We ran PET-OMAD-S (machine-learned potential) on monoclinic Ga₂Al₂B₂AsP₅ (space group C2, monoclinic) and found that its formation energy is -0.24 eV per atom.
When monoclinic Fe₃Ir₈ (space group C2/m, monoclinic) is calculated with PET-OMat-S (machine-learned potential), the formation energy is -0.06 eV per atom.
When cubic Sb₅Se₈ (space group F4̄3m, cubic) is calculated with rev-vdW-DF2 (remark: doubtful: it includes the strain energy of another functional's geometry), the formation energy is -0.16 eV per atom.
We ran DFT (PBEsol) on tetragonal BaAg₂InSe₄ (space group I4̄2m, tetragonal) and found that its formation energy is -0.72 eV per atom.
We ran DFT-LDA on trigonal K₂MgCoH₆ (space group P3̄m1, trigonal) (remark: doubtful: it includes the strain energy of another functional's geometry) and found that its formation energy is -0.37 eV per atom.
When B19 TiPt is calculated with HSE06 hybrid DFT (remark: doubtful: it includes the strain energy of another functional's geometry), the formation energy is -1.05 eV per atom.
We ran r²SCAN+D3(BJ) on monoclinic PtPdSe₃S (space group Cm, monoclinic) and found that its formation energy is -0.36 eV per atom.
We ran PET-OMat-S (machine-learned potential) on tetragonal CaZn₂GaAl (space group I4̄m2, tetragonal) and found that its formation energy is -0.30 eV per atom.
When antifluorite Li2S (space group Fm-3m) is calculated with SevenNet-0 (machine-learned potential), the formation energy is -1.31 eV per atom. Experimentally, it has a formation enthalpy of -441.4 kJ/mol (298 K).
We ran DFT (PBEsol) on trigonal HfNb₂VN₄ (space group P3m1, trigonal) and found that its formation energy is -1.36 eV per atom.
We ran MACE-MPA-0 (machine-learned potential) on CsCNSe (space group Pnma) and found that its formation energy is -0.44 eV per atom.
We ran HSE06 hybrid DFT on orthorhombic HfZr₂Ti₂N₅ (space group Immm, orthorhombic) (remark: doubtful: it includes the strain energy of another functional's geometry) and found that its formation energy is -1.77 eV per atom.